Calculated properties

crystal  space group  system  experimental value  method  remark  result
Mn2NiPd  P4/nmm  -  -  GGA-PBEsol  not the ground state  bulk modulus 178 GPa
Cs3ReO4  I-42m  -  -  DFT-LDA  -  calculated band gap 1.62 eV
AlCo4IrTi2  P4/mmm  -  -  GGA-PBEsol  -  density of states within about 0.2 eV of the Fermi level 0.742 states/eV per atom
α-Bi2SeO5  Aem2  -  -  r²SCAN+D3(BJ)  -  calculated band gap 3.39 eV
Au2In2Pd3  C2/m  lattice fixed to that of Pd3Cu2In2  -  GGA-PBEsol  -  mean distance to the nearest neighbour 2.664 Å; mean distance from the Au site to its 12 nearest neighbours 2.782 Å
Ba2CaNbO6  C2/m  -  -  vdW-DF  -  density of states within about 0.2 eV of the Fermi level 0.957 states/eV per atom
Mo3W4  I4/mmm  +2% strain along [110], no Poisson relaxation  -  GGA-PBEsol  -  energy relative to the unstrained cell 9.217 meV/atom; uniaxial stress, positive in tension 9.533 GPa
La2Ni17  R-3m  on the lattice of La2Fe17  -  HSE  -  net moment 0.55 μB per atom
CoMn4Ni4Pt  P4/m  +3% (001) biaxial strain, out-of-plane dimension fixed  -  PBEsol+DMFT  not the ground state  largest lasting moment of a d shell in the paramagnet 3.562 μB; largest instantaneous moment of a d shell 3.719 μB
kesterite-type CZGeS  -  uniaxial strain ∥ [110]: -3%  unstrained Cu2ZnGeS4 (I-4): band gap 2.11 eV (10 K, optical transmission)  HSE  -  calculated band gap 1.96 eV
VNi  Pm-3m  -  -  DFT-LDA  -  density of states within about 0.2 eV of the Fermi level 2.111 states/eV per atom; mean Fermi velocity 2.307 10⁵ m/s; largest spin moment on one atom 0.000 μB
RuSc6Se2  P-62m  lattice fixed to that of Sc6RuTe2  -  r²SCAN  -  calculated band gap 0.00 eV
YZrSbO6  P312  -  -  HSE  -  lattice constant a 5.347 Å; lattice constant c 4.822 Å; density 5.534 g/cm³; mean distance to the nearest neighbour 2.037 Å
Ta5WMn4  P4/mmm  at 12 GPa  -  WC  -  density of states within about 0.2 eV of the Fermi level 0.515 states/eV per atom
Cd2Mg3S2Te3  Cm  -  -  r²SCAN  -  calculated smallest direct gap 1.748 eV
CaLaMg  I4mm  -  -  SevenNet-l3i5 (machine-learned potential)  -  lowest optical phonon at the zone centre (negative if imaginary) 84.35 cm⁻¹
brownmillerite In2O5Sr2  Ima2  -0.8% (100) biaxial strain  -  GGA-PBEsol  doubtful  hole mass (harmonic mean over directions) 0.732 m_e
CuNiTi4  P4/mmm  at p = 2 GPa  -  MACE-MPA-0 (machine-learned potential)  -  volume 14.9 Å³ per atom
Al3Pt2  P63/mmc  -  Al3Pt2 (P-3m1): formation enthalpy -475 kJ/mol (quoted from the de Boer and Pretorius compilations)  r²SCAN  -  energy of formation -0.92 eV per atom
AlV3  P63/mmc  -  -  r²SCAN  -  density of states within about 0.2 eV of the Fermi level 1.331 states/eV per atom
AsBeCaH  P3m1  lattice fixed to that of CaBePH  -  GGA-PBEsol  -  bulk modulus 90 GPa
Ag2CdGa2S8Zn3  P1  uniaxial strain ∥ [010]: -1.5%  -  GGA-PBEsol  -  volume 20.6 Å³ per atom
Ca2Co2Cu  Immm  all spins aligned parallel  -  HSE12s  doubtful: the run may have ended in a false, metastable or unconverged electronic or spin state  net moment 0.56 μB per atom
CaYSe2  R-3m  -  -  r²SCAN  -  bulk modulus 67 GPa
FeSc4Zn3  P4/mmm  -  -  PET-OMat-S (machine-learned potential)  without LO-TO splitting  top optical phonon 286 cm⁻¹
Cu2MnNi5  I4/mmm  at p = 8 GPa  -  r²SCAN  -  net moment 0.78 μB per atom
Mn5Fe2Ni7  P4/mmm  +1.2% biaxial strain in the (001) plane  -  GGA-PBEsol  -  calculated band gap 0.00 eV
Al6Co3Ni2Rh  I4/mmm  -  -  MACE-MPA-0 (machine-learned potential)  -  volume 12.1 Å³ per atom
C2H12Tl2N2  P21/c  -  -  MVS  -  calculated band gap 4.17 eV
AlAuTe4Zn  I-4  -  -  DFT-LDA  -  density of states within about 0.2 eV of the Fermi level 0.783 states/eV per atom
Cs2Li2ZrSe4  C222  -  -  GAM  -  hole mass (harmonic mean over directions) 1.233 m_e
C18H8B2N4O4  P-1  -  -  r²SCAN+D3(BJ)  -  lowest optical phonon at the zone centre (negative if imaginary) 38.04 cm⁻¹